compound  space group  experimental value  theory  remark  bulk elastic modulus [GPa]
HgCdMgS3  #8  -  PET-OMAD-S (machine-learned potential)  -  58
ScSeF  #194  -  AM05  -  104
Al7As2Sb5  R3m  -  PBEsol  -  57
SrCO3  #11  SrCO3 (Pnma): bulk modulus 64 GPa (Brillouin scattering)  MACE-MPA-0 (machine-learned potential)  -  60
Ta2Nb4CN2  C2  -  PBEsol  -  280
Co2LaSiGe  #107  -  PBEsol  -  128
chalcopyrite CuGaSe2  I-42d  bulk modulus 71 GPa (chalcopyrite)  r²SCAN  -  70
ZrHf4S6Se4  #156  -  PET-MAD-S 1.6+D3(BJ) (machine-learned potential)  -  36
InCu4Re  #216  -  r²SCAN  -  179
PdCoSi4  #166  -  PBEsol  -  165
SnTiSr4O8  #12  -  rigid-ion Morse (force field)  doubtful  115
Ca2MgB2O6  C2/m  -  PET-OMat-S (machine-learned potential)  doubtful: the cell is unstable against strain in DFT  108